compound  space group  system  theory  remark  result  measured
(211) Mo3Al surface  Pm-3n  outer planes as cut: Al2Mo2/Mo2/Mo2/Al2Mo2 at depths of 0.0/0.5/1.5/2.0 Å  r2SCAN+rVV10//rev-vdW-DF2  not checked against measurements  work function 4.0 eV  -
Ti5Si3 (pentatitanium trisilicide)  P6_3/mcm  (10-10) surface, outer planes as cut: Ti2/Ti2Si2/Ti2/Ti2 at depths of 0.0/1.6/3.2/3.8 Å  rev-vdW-DF2  not checked against measurements  work function 4.0 eV  Ti5Si3 (P63/mcm): work function = 3.71 eV
Cu(100) with one in four surface atoms substituted by Pb  -  -  r2SCAN+rVV10  the added element's arrangement is assumed  work function 4.2 eV  -
Rh(111) with one in four surface atoms substituted by Ag  -  -  PBEsol  the added element's arrangement is assumed  work function 5.2 eV  -
NiSi (nickel monosilicide)  Pnma  (011) surface, outer planes as cut: Si2/Si2/Ni2/Ni2 at depths of 0.0/1.0/1.7/2.1 Å, axes: 5.2 × 3.4 × 5.6 Å  RPBE//rev-vdW-DF2  not checked against measurements; the surface reconstructs far from this termination  work function 4.4 eV  NiSi (Pnma): work function = 4.82 eV
Ru (ruthenium)  P6_3/mmc  (20-23) surface, unreconstructed, terrace ending in a close pair of planes, vicinal to (10-11), second lowest-energy edge termination in PBEsol, whose least coordinated atom is Ru with 7 neighbours  RPBE on rescaled PBEsol geometries  not checked against measurements  work function 4.5 eV  Ru (hexagonal close packed, P63/mmc): work function = 4.71 eV
NiAl  Pm-3m  (201) surface, unreconstructed, vicinal to Al-ended (100), lowest-energy edge termination in PBEsol at midway chemical potentials, whose least coordinated atom is Al with 8 neighbours, with 0.5 fewer Al atoms per period than the crystal and its terraces would have  PBEsol  not checked against measurements  work function 4.4 eV  NiAl (CsCl structure (B2), Pm-3m): work function = 4.81 eV ((110) face, photoemission low-energy cutoff)
NiSi2 (nickel disilicide)  -  (021) surface, fluorite structure, unreconstructed, terrace ending in a whole Si-Ni-Si layer, vicinal to (111), second lowest-energy edge termination in PBEsol at midway chemical potentials, whose least coordinated atom is Ni with 4 neighbours, with 1 fewer Si atom per period than the crystal and its terraces would have  RPBE on rescaled PBEsol geometries  not checked against measurements  work function 4.3 eV  -
NbAl3 (niobium trialuminide)  I4/mmm  (101) surface, outer planes as cut: Al/Al/Nb/Al at depths of 0.0/0.9/1.8/2.6 Å, axes: 3.8 × 3.8 × 8.6 Å  optB88-vdW//rev-vdW-DF2  not checked against measurements  work function 4.0 eV  -
Co(0001) with one in four surface atoms substituted by Ag  -  -  RPBE  the added element's arrangement is assumed  work function 4.6 eV  -
TiSi (titanium monosilicide)  Pnma  (201) surface, outer planes as cut: TiSi/Ti/Ti/TiSi at depths of 0.0/0.6/0.7/1.3 Å, axes: 6.5 × 3.6 × 5.0 Å  r2SCAN+rVV10//rev-vdW-DF2  not checked against measurements  work function 4.1 eV  -
Mo3Si  Pm-3n  (210) surface, outer planes as cut: Mo/Si/Mo/Mo4Si at depths of 0.0/0.5/1.1/1.6 Å  rev-vdW-DF2  not checked against measurements  work function 4.3 eV  -
MoSi2 (molybdenum disilicide)  -  (2 1 -3) free surface, C11b structure, unreconstructed, vicinal to (110)  RPBE on rescaled PBEsol geometries  not checked against measurements  work function 4.0 eV  -
WC (tungsten carbide)  P-6m2  (10-10) surface, WC-type structure, 17.7 Å slab, relaxed in the 1×1 cell, cut between atomic planes 1.68 Å apart, with C outermost on one side and W on the other  r²SCAN  -  work function (on the side cut with C outermost) 5.4 eV; work function (on the side cut with W outermost) 4.8 eV  -
PtSi (platinum silicide)  Pnma  (201) surface, outer planes as cut: Si/Si/Pt/PtSi at depths of 0.0/0.3/0.6/0.9 Å, axes: 5.7 × 3.6 × 6.0 Å  RPBE//rev-vdW-DF2  not checked against measurements  work function 4.7 eV  PtSi (Pnma): work function = 5.4 eV (300 K)
Mo  Im-3m  (9 9 -2) surface, unreconstructed, vicinal to (110)  RPBE on rescaled PBEsol geometries  not checked against measurements  work function 4.2 eV  -
TiSi2 (titanium disilicide)  Fddd  (010) surface, outer planes as cut: Si/Ti/Si/Si at depths of 0.0/0.7/1.4/2.1 Å, axes: 4.8 × 8.3 × 8.5 Å  RPBE//rev-vdW-DF2  not checked against measurements  work function 4.4 eV  TiSi2 (Fddd): work function = 3.95 eV
Pd2Si (palladium silicide)  P-62m  (20-21) surface, outer planes as cut: Si/Pd/Pd/Pd at depths of 0.0/0.1/0.7/1.4 Å  optB88-vdW//rev-vdW-DF2  not checked against measurements; the surface reconstructs far from this termination  work function 4.9 eV  Pd2Si (P-62m): work function = 5.1 eV
(10-11) WAl5 surface  P6_322  outer planes as cut: Al/Al/Al/Al at depths of 0.0/0.3/0.7/1.0 Å  optB88-vdW//rev-vdW-DF2  not checked against measurements  work function 4.3 eV  -
aluminum (110) surface  -  -  PBEsol  -  work function 4.0 eV  -
RuAl (ruthenium aluminide)  Pm-3m  (6 5 -1) free surface, unreconstructed, vicinal to (110)  LDA on rescaled PBEsol geometries  not checked against measurements  work function 4.9 eV  -
(102) Rh2Si surface  Pnma  outer planes as cut: Rh/Rh/Rh/Rh at depths of 0.0/0.4/0.6/0.7 Å, axes: 5.5 × 3.9 × 7.4 Å  RPBE//rev-vdW-DF2  not checked against measurements  work function 4.4 eV  -
W(110) with Au in a quarter of its top layer  -  -  r2SCAN+rVV10  the added element's arrangement is assumed  work function 5.1 eV  -
RhSi  Pnma  (101) surface, outer planes as cut: Si/Si/Si/Si at depths of 0.0/0.5/1.6/2.0 Å, axes: 5.6 × 3.1 × 6.4 Å  r2SCAN+rVV10//rev-vdW-DF2  not checked against measurements; the surface reconstructs far from this termination  work function 4.9 eV  -
TaSi2 (tantalum disilicide)  P6_422  (10-11) surface, outer planes as cut: Ta/TaSi/Si/Si at depths of 0.0/0.6/1.1/1.7 Å  optB88-vdW//rev-vdW-DF2  not checked against measurements  work function 4.0 eV  TaSi2 (P6222): work function = 4.71 eV (298 K)
CoSi2  -  (132) surface, fluorite structure, unreconstructed, terrace ending in a whole Si-Co-Si layer, vicinal to (111), third lowest-energy edge termination in PBEsol at midway chemical potentials, whose least coordinated atom is Co with 4 neighbours, with 1 fewer Si atom per period than the crystal and its terraces would have  r2SCAN+rVV10 on rescaled PBEsol geometries  not checked against measurements  work function 4.7 eV  -
HfSi (hafnium monosilicide)  Pnma  (210) surface, outer planes as cut: Hf2/Si2/Si2/Hf2 at depths of 0.0/0.2/1.9/2.0 Å, axes: 6.9 × 3.8 × 5.2 Å  r2SCAN+rVV10//rev-vdW-DF2  not checked against measurements  work function 3.7 eV  -
Ta(110) with one in four surface atoms substituted by Au  -  -  PBEsol  the added element's arrangement is assumed  work function 4.5 eV  -
Ag(100)  -  -  RPBE  -  work function 4.1 eV  -
ScSi  Cmcm  (100) surface, axes: 4.0 × 9.9 × 3.7 Å  optB88-vdW//rev-vdW-DF2  not checked against measurements  work function 4.1 eV  -
magnesium (0001) surface  -  -  RPBE  -  work function 3.7 eV  -
(310) CuAl surface  C2/m  outer planes as cut: Cu/Cu/Al/Cu at depths of 0.0/0.3/0.5/0.8 Å, axes: 12.1 × 4.1 × 6.9 Å  RPBE//rev-vdW-DF2  not checked against measurements  work function 4.3 eV  -